Calculated properties

With DFT (LDA), we obtain for SrTiO3 (perovskite, 8 f.u. cell, 4 Sn in place of Ti) (single SQS, zero stress, space group P1, pseudocubic axes with a ≤ b ≤ c) (remark: not checked against measurements) an a of 3.909 angstrom, a unit-cell dimension b of 3.941 angstrom, a unit cell parameter c of 3.942 angstrom, a volume per f.u. of 60.73 Å3, a mean angle subtended at a shared anion by adjacent octahedral cations of 163.1 degrees and a maximum deviation of the cell angles from 90° of 0.3 degrees. Calculations on Hf0.5Zr0.5O2:Co (Pca2₁, 6.25% cation-site substitution, 3.12% of O sites vacant for charge balance) (stress-free, Hf15Zr15Co2O62 SQS supercell, one configuration) with DFT-r2SCAN (remark: not checked against measurements) yield a lattice constant a of 5.240 angstrom, a cell length b of 5.053 angstrom and a c lattice parameter of 5.091 angstrom. When LiAu3Sn4 (P63mc) is measured, a = 4.483, c = 20.557 Å (diffraction). With DFT-r2SCAN, we obtain for LiAu3Sn4 (P63mc) an a of 4.520 angstrom and a unit-cell parameter c of 20.722 angstrom. Calculations on HfO2:Al (Pca2₁, 6.25% cation-site substitution, 1.56% of O sites vacant for charge balance) ((001) thin film under 0% biaxial strain, one quasirandom Hf30Al2O63 supercell) with DFT-PBEsol (remark: not checked against measurements) yield a lattice constant a of 5.219 angstrom, a cell length b of 4.998 angstrom and a c lattice parameter of 5.032 angstrom. With DFT-PBEsol, we obtain for Ga-doped wurtzite Al0.75Sc0.25N with Ga on 16.7% of cation sites ((0001) thin film under +1% biaxial strain, one quasirandom Al28Sc12Ga8N48 supercell) (remark: not checked against measurements) a lattice constant a of 3.265 angstrom and a c lattice parameter of 4.995 angstrom. With DFT (LDA), we obtain for zinc blende AlN doped with 4.17% Gd on the cation sites (stress-free, Al46Gd2N48 SQS supercell, one configuration) (remark: not checked against measurements) a lattice constant a of 4.380 angstrom. With DFT (LDA), we obtain for SrTiO3 (perovskite, 4 f.u. cell, 1 Hf in place of Ti) (P1 film in (110) orientation, strained 0% along both in-plane directions, a ≤ b in the pseudocubic basis) (remark: not checked against measurements; for one orientation of the dopants) an a of 3.890 angstrom, a unit-cell dimension b of 3.909 angstrom, a unit cell parameter c of 3.903 angstrom, a volume per f.u. of 59.34 Å3, a mean angle subtended at a shared anion by adjacent octahedral cations of 165.7 degrees and a maximum deviation of the cell angles from 90° of 0.2 degrees. Calculations on La-doped wurtzite Al0.83Sc0.17N with La on 4.17% of cation sites (stress-free, Al38Sc8La2N48 SQS supercell, one configuration) with DFT (LDA) (remark: not checked against measurements) yield a lattice constant a of 3.194 angstrom and a c lattice parameter of 5.020 angstrom. With DFT-r2SCAN, we obtain for zinc blende AlN with Zn on 33.3% of the cation sites and V on 16.7% of the cation sites (stress-free, one quasi-random Al24Zn16V8N48 cell) (remark: not checked against measurements) a lattice constant a of 4.454 angstrom. Calculations on rutile-structured TiO2 ((101) film at -1% biaxial strain, space group P21/c, the ideal rutile cell's axes) with DFT (LDA) (remark: not checked against measurements) yield an a of 4.531 angstrom, a unit-cell dimension b of 4.506 angstrom, a unit cell parameter c of 2.926 angstrom, a volume per f.u. of 29.87 Å3 and a maximum deviation of the cell angles from 90° of 0.9 degrees. Calculations on HfO2:Ba (Pca2₁, 3.12% cation-site substitution, 1.56% of O sites vacant for charge balance) ((001) thin film under +3% biaxial strain, one quasirandom Hf31BaO63 supercell) with DFT (LDA) (remark: not checked against measurements) yield a lattice constant a of 5.358 angstrom, a cell length b of 5.128 angstrom and a c lattice parameter of 4.934 angstrom. With r2SCAN+rVV10, we obtain for perovskite SrTiO3 ((111) film at -2% biaxial strain, space group P-1, pseudocubic axes a ≤ b ≤ c) (remark: not checked against measurements) an a of 3.855 angstrom, a unit-cell dimension b of 3.864 angstrom, a unit cell parameter c of 3.868 angstrom, a volume per f.u. of 57.57 Å3, a mean angle subtended at a shared anion by adjacent octahedral cations of 171.3 degrees and a maximum deviation of the cell angles from 90° of 1.4 degrees. With r2SCAN+rVV10, we obtain for La-doped wurtzite AlN with La on 33.3% of cation sites ((0001) thin film under -3% biaxial strain, one quasirandom Al32La16N48 supercell) (remark: not checked against measurements) a lattice constant a of 3.276 angstrom and a c lattice parameter of 5.544 angstrom. Calculations on cerium-doped HfO2 in the polar Pca2_1 phase, Ce on 12.5% of cation sites ((111) thin film under -2% biaxial strain, one quasirandom Hf28Ce4O64 supercell) with r2SCAN+rVV10 (remark: not checked against measurements) yield a lattice constant a of 5.221 angstrom, a cell length b of 5.042 angstrom and a c lattice parameter of 5.084 angstrom. With DFT-r2SCAN, we obtain for (Ca, Ta)-codoped AlN in the rocksalt structure (4.17% and 2.08% of cation sites, respectively) (stress-free, Al45Ca2TaN48 SQS supercell, one configuration) (remark: not checked against measurements) a lattice constant a of 4.092 angstrom. Calculations on Hf0.5Zr0.5O2:Cd (Pca2₁, 6.25% cation-site substitution, 3.12% of O sites vacant for charge balance) (stress-free, Hf15Zr15Cd2O62 SQS supercell, one configuration) with DFT-r2SCAN (remark: not checked against measurements) yield a lattice constant a of 5.267 angstrom, a cell length b of 5.050 angstrom and a c lattice parameter of 5.116 angstrom. Calculations on ZrO2:Gd (Pca2₁, 6.25% cation-site substitution, 1.56% of O sites vacant for charge balance) ((111) thin film under -1% biaxial strain, one quasirandom Zr30Gd2O63 supercell) with DFT-r2SCAN (remark: not checked against measurements) yield a lattice constant a of 5.264 angstrom, a cell length b of 5.080 angstrom and a c lattice parameter of 5.138 angstrom. With DFT-r2SCAN, we obtain for orthorhombic Ni2GeP (Pbcm, no. 57) (lattice constants ordered c < b < a) an a of 6.980 angstrom, a unit cell dimension b of 6.035 angstrom and a unit-cell parameter c of 4.922 angstrom. Calculations on rock salt Al0.75Sc0.25N with Lu on 12.5% of the cation sites (stress-free, one quasi-random Al30Sc12Lu6N48 cell) with DFT (LDA) (remark: not checked against measurements) yield a lattice constant a of 4.236 angstrom. Calculations on polar orthorhombic (Pca21) HfO2 with N on 3.12% of the anion sites and F on 3.12% of the anion sites (Hf32O60N2F2 supercell, zero stress) with DFT-HSE06 (remark: not checked against measurements) yield a lattice constant a of 5.246 angstrom, a cell length b of 5.041 angstrom and a c lattice parameter of 5.077 angstrom. Calculations on anatase TiO2:La,F (1 La replacing Ti, 1 F replacing O, 16-formula-unit cell) (lowest-energy configuration found, zero stress, space group Pm, axes of the ideal anatase cell with a ≤ b) with DFT (LDA) (remark: not checked against measurements) yield an a of 3.750 angstrom, a unit-cell dimension b of 3.752 angstrom, a unit cell parameter c of 9.917 angstrom, a volume per f.u. of 34.89 Å3 and a maximum deviation of the cell angles from 90° of 0.2 degrees. With DFT-r2SCAN, we obtain for zinc blende Al0.67Sc0.33N doped with 8.33% Y on the cation sites (stress-free, Al28Sc16Y4N48 SQS supercell, one configuration) (remark: not checked against measurements) a lattice constant a of 4.609 angstrom. Calculations on rutile TiO2 ((101) film strained 25% of the way to the lattice of IrO2, space group P21/c, the ideal rutile cell's axes) with r2SCAN+rVV10 (remark: not checked against measurements) yield an a of 4.595 angstrom, a unit-cell dimension b of 4.556 angstrom, a unit cell parameter c of 2.953 angstrom, a volume per f.u. of 30.91 Å3 and a maximum deviation of the cell angles from 90° of 0.1 degrees. With r2SCAN+rVV10, we obtain for lithium- and hafnium-codoped wurtzite AlN, with 12.5% and 25% of cation sites occupied, respectively (stress-free, Al30Hf12Li6N48 SQS supercell, one configuration) (remark: not checked against measurements) a lattice constant a of 3.290 angstrom and a c lattice parameter of 4.883 angstrom. With r2SCAN+rVV10, we obtain for zinc blende Al0.75Sc0.25N with Ca on 12.5% of the cation sites and compensating vacancies on 4.17% of the N sites (stress-free, one quasi-random Al30Sc12Ca6N46 cell) (remark: not checked against measurements) a lattice constant a of 4.584 angstrom. Calculations on Pca2_1 HfO2 with 12.5 cat.% Y clustered on adjacent cation sites and compensating V_O on 3.12% of O sites (Hf28Y4O62 supercell, zero stress) with r2SCAN+rVV10 (remark: not checked against measurements) yield a lattice constant a of 5.231 angstrom, a cell length b of 5.066 angstrom and a c lattice parameter of 5.104 angstrom. Calculations on SrTiO3 (perovskite, 4 f.u. cell, 1 Hf in place of Ti) ((110) film commensurately strained to SrRuO3, P1 symmetry, pseudocubic coordinates with a ≤ b) with r2SCAN+rVV10 (remark: not checked against measurements; for one orientation of the dopants) yield an a of 3.938 angstrom, a unit-cell dimension b of 3.941 angstrom, a unit cell parameter c of 3.910 angstrom, a volume per f.u. of 60.66 Å3, a mean angle subtended at a shared anion by adjacent octahedral cations of 166.7 degrees and a maximum deviation of the cell angles from 90° of 0.9 degrees. With r2SCAN+rVV10, we obtain for Ca+Zr co-substituted GaN in the zinc blende structure (cation site fractions: Ca 12.5%, Zr 12.5%) (stress-free, Ga36Ca6Zr6N48 SQS supercell, one configuration) (remark: not checked against measurements) a lattice constant a of 4.642 angstrom. Calculations on Hf0.5Zr0.5O2:(Y,Ta) in the polar Pca2₁ phase, on 12.5% and 12.5% of cation sites respectively (stress-free, Hf12Zr12Y4Ta4O64 SQS supercell, one configuration) with DFT-r2SCAN (remark: not checked against measurements) yield a lattice constant a of 5.281 angstrom, a cell length b of 5.069 angstrom and a c lattice parameter of 5.100 angstrom. Calculations on B-doped wurtzite AlN with B on 16.7% of cation sites ((0001) thin film under -2% biaxial strain, one quasirandom Al40B8N48 supercell) with r2SCAN+rVV10 (remark: not checked against measurements) yield a lattice constant a of 2.958 angstrom and a c lattice parameter of 4.902 angstrom. Calculations on layered hexagonal Ga0.75Sc0.25N (held flat) where O fills 6.25% of the anion sites and compensating vacancies fill 2.08% of the cation sites (stress-free, Ga35Sc12N45O3 SQS supercell, one configuration) with DFT-r2SCAN (remark: not checked against measurements) yield a lattice constant a of 3.419 angstrom and a c lattice parameter of 4.581 angstrom. With r2SCAN+rVV10, we obtain for In-doped wurtzite Al0.75Sc0.25N with In on 8.33% of cation sites (stress-free, Al32Sc12In4N48 SQS supercell, one configuration) (remark: not checked against measurements) a lattice constant a of 3.250 angstrom and a c lattice parameter of 5.077 angstrom.